Calculated properties

At the HSE06+D3 level, CuC12As4N12F31 (space group P1) shows a calculated E_g (direct) of 3.41 eV, a calculated E_g (with SOC) of 3.40 eV, a mass per unit volume of 2.44 g/cm³ and an E_hull (compound itself excluded from the hull) of 153 meV/atom.
Measurements on As2S3 (P21/c) find a band gap of 2.7 eV (monoclinic alpha (orpiment), optical absorption) and a density of 3.49 g/cm³ (orpiment, from X-ray cell). Measurements on As2S3 (phase not stated) find a smallest direct gap of 2.9 eV (single crystal, optical absorption and reflectivity). At the HSE06+D3 level, As2S3 (space group P21/c) shows a calculated E_g (direct) of 2.75 eV, a calculated E_g (with SOC) of 2.51 eV, a mass per unit volume of 3.75 g/cm³ and an E_hull (compound itself excluded from the hull) of -30 meV/atom.
At the HSE06 hybrid DFT level, LiPdF6 (space group R-3) shows a calculated E_g (direct) of 1.29 eV.
At the HSE06 hybrid DFT level, CaLaAlO4 (space group I4mm) shows a calculated E_g (direct) of 4.94 eV and a calculated E_g (with SOC) of 4.48 eV.
At the HSE06 hybrid DFT level, Ba3SrTe2Se2 (space group R-3m) shows a calculated E_g (direct) of 2.86 eV and a calculated E_g (with SOC) of 2.06 eV.
According to HSE06+D3, Ge2As2S6ClF (space group P-1) has a calculated E_g (direct) of 3.13 eV, a calculated E_g (with SOC) of 2.88 eV, a mass per unit volume of 3.12 g/cm³ and an E_hull (compound itself excluded from the hull) of 46 meV/atom.
In experiments on In0.5Al0.5P (alloy, F-43m), the smallest direct gap is 2.69 eV (film, 5 K). According to HSE06 hybrid DFT, ordered In0.5Al0.5P (space group Pmc2_1) has a calculated E_g (direct) of 2.42 eV.
According to HSE06 hybrid DFT, Hf3GeO8 (space group P-43m) has a calculated E_g (direct) of 6.15 eV and a calculated E_g (with SOC) of 6.13 eV.
At the HSE06 hybrid DFT level, AcBiO2Te (space group Cmcm) shows a calculated E_g (direct) of 1.87 eV.
At the HSE06 hybrid DFT level, RbTaMoSe2S2 (space group Pmm2) shows a calculated E_g (direct) of 1.84 eV and a calculated E_g (with SOC) of 1.59 eV.
According to r2SCAN+rVV10, CsCuSc2Se4 (space group Cmcm) has a calculated E_g (direct) of 0.99 eV.
As measured, In0.5Ga0.5As (alloy, F-43m) has a band gap of 0.75 eV and a band gap of 0.72 eV (polycrystal, 300 K, direct, n = 5e16 to 2.5e18 cm-3, photoconductivity). At the HSE06 hybrid DFT level, CuPt-ordered In0.5Ga0.5As (space group R3m) shows a calculated E_g (direct) of 0.50 eV and a calculated E_g (with SOC) of 0.37 eV.